{"compound": "intermetallic ZrTaHf2", "space_group": "No. 225", "method": "PBEsol", "B_0 [GPa]": 123}
{"compound": "WSSe", "space_group": "No. 160", "lab value": "WSSe (R3m): optical gap 1.77 eV (film, 1 layer, 295 K, micro-photoluminescence peak)", "method": "HSE06+D3(BJ)", "calculated energy band gap [eV]": 1.24}
{"compound": "scandium indium sulfide ScInS3", "space_group": "No. 11", "system": "in the ScInSe3 lattice", "method": "DD-r2SCANH", "calculated E_g (direct) [eV]": 3.409}
{"compound": "SrIrO6I", "space_group": "No. 149", "method": "BLYP", "shear modulus (VRH average) [GPa]": 36.76, "Hill-averaged Young's modulus [GPa]": 94.49, "single-crystal elastic constant C11 [GPa]": 161.2, "single-crystal elastic constant C12 [GPa]": 72.24, "single-crystal elastic constant C13 [GPa]": 42.43}
{"compound": "CaAlPO", "space_group": "P63mc", "method": "HSE06", "calculated energy band gap [eV]": 3.19}
{"compound": "β-Ga2O3", "space_group": "No. 12", "system": "(001) biaxial strain, ε = -1%", "lab value": "unstrained Ga2O3 (C2/m): volume 10.44 Å³/atom (273 K, diffraction)", "method": "GFN1-xTB (tight binding)", "volume per atom [Å3/atom]": 11.0}
{"compound": "intermetallic W3Ta", "space_group": "No. 25", "method": "PBEsol", "ρ(300 K) [micro-ohm cm]": 40.1}
{"compound": "hexagonal NbB2", "system": "(10-10) biaxial strain, ε = +1.6%", "method": "r2SCAN", "volume per atom [Å3/atom]": 9.5}
{"compound": "intermetallic Hf2RhAg3", "space_group": "No. 99", "method": "r2SCAN-L", "average DOS within approximately ±0.2 eV of the Fermi level [states/eV per atom]": 0.603}
{"compound": "magnesium cadmium zinc selenide Mg2CdZnSe4", "space_group": "No. 111", "method": "r2SCAN+D3(BJ)-ATM", "volume per atom [Å3/atom]": 25.6}
{"compound": "beta-V2O5", "lab value": "V2O5 (Pmmn): band gap 2.24 eV (single crystal, semiconducting state)", "method": "rVV10", "calculated energy band gap [eV]": 1.45}
{"compound": "titanium ruthenium phosphide TiRu6P4", "space_group": "No. 187", "method": "PBEsol", "lowest optical-branch frequency at the BZ center (negative for an imaginary mode) [1/cm]": 39.77}
{"compound": "indium gallium nitride InGa3N4", "space_group": "No. 215", "method": "r2SCAN", "a-axis lattice constant [Å]": 4.631, "theoretical density [g/cm3]": 6.353, "average distance from each atom to its closest neighbor [Å]": 1.989, "shortest center-to-vertex distance in the Ga coordination polyhedron [Å]": 1.970, "d_max from Ga to its first coordination shell [Å]": 1.970}
{"compound": "MgBeCd4Se2Te4", "space_group": "No. 5", "system": "under uniaxial strain of -1% in the [010] direction", "method": "PBEsol", "energy relative to the unstrained structure [meV/atom]": 0.236, "applied uniaxial stress (σ > 0 for tension) [GPa]": -0.254}
{"compound": "intermetallic AgCu7", "space_group": "No. 225", "method": "PBEsol", "volume per atom [Å3/atom]": 12.1}
{"compound": "intermetallic Mg8In", "space_group": "No. 139", "method": "mBEEF", "E_f [eV atom⁻¹]": -0.04}
{"compound": "ScInSb2Te6", "space_group": "R3m", "method": "r2SCAN+rVV10", "a-axis lattice constant [Å]": 4.231, "lattice parameter c [Å]": 61.62, "theoretical density [g/cm3]": 6.096, "average distance from each atom to its closest neighbor [Å]": 2.958}
{"compound": "cubic BaF2", "space_group": "Fm-3m", "system": "-2% biaxial strain in the (001) plane", "lab value": "unstrained BaF2 (Fm-3m): band gap 10.6 eV (probably a direct gap, at 298 K, by two-photon absorption)", "method": "PBE0", "calculated energy band gap [eV]": 9.70}
{"compound": "intermetallic V2MoCr", "space_group": "No. 225", "method": "HSE06", "average DOS within approximately ±0.2 eV of the Fermi level [states/eV per atom]": 0.650, "Fermi-surface average of v_F [10⁵ m/s]": 6.310}
{"compound": "lutetium niobium oxide LuNbO4", "space_group": "No. 36", "method": "PBEsol", "hole effective mass m_h* harmonically averaged over directions [m0]": 1.877, "shear modulus (VRH average) [GPa]": 60.59, "Hill-averaged Young's modulus [GPa]": 151.8, "largest normal-mode wavenumber at the simulation cell's Brillouin-zone center [1/cm]": 886.0, "Poisson's ratio (Voigt–Reuss–Hill average)": 0.252, "longitudinal sound velocity v_l (polycrystalline) [km/s]": 5.073}
{"compound": "FeSi-type RuSi", "space_group": "P213", "system": "-1% uniaxial strain along [110]", "lab value": "unstrained RuSi (P213): band gap 0.31 eV (activated resistivity)", "method": "SOGGA11", "calculated E_g (direct) [eV]": 0.295}
{"compound": "manganese palladium germanide Mn2PdGe", "space_group": "No. 123", "method": "HSE06", "lowest optical-branch frequency at the BZ center (negative for an imaginary mode) [1/cm]": 99.47}
{"compound": "ZnInGaSeS2Te", "space_group": "P1", "method": "WC", "volume per atom [Å3/atom]": 25.6}
{"compound": "intermetallic InTi5", "space_group": "No. 187", "system": "at 10 GPa", "method": "LAK", "volume per atom [Å3/atom]": 17.5}